First-principles data

## YWB4 (P6/mmm, no. 191)
r²SCAN results
mean atomic volume: 10.0 A^3/atom

## Y2ThRu6 (C2/c, no. 15)
GGA-PBEsol results
mean atomic volume: 17.6 A^3/atom

## ZnAl4 (I4/m)
revTPSS results
mean atomic volume: 15.8 A^3/atom

## LiBaP (P63/mmc, no. 194)
r2SCAN+rVV10 results
mean atomic volume: 25.4 A^3/atom

## chromium mononitride (P63/mmc, no. 194)
r²SCAN results
mean atomic volume: 8.8 A^3/atom
lab value: CrN (Fm-3m): volume 8.92 Å³/atom (diffraction)

## MoTeCl3O2F3 (Cm)
r2SCAN+rVV10 results
mean atomic volume: 18.4 A^3/atom

## DyCu2BS4 (P3121, no. 152)
r²SCAN results
mean atomic volume: 16.9 A^3/atom

## Cs2Cu2SiTe4 (Ibam, no. 72)
HSE results
mean atomic volume: 33.4 A^3/atom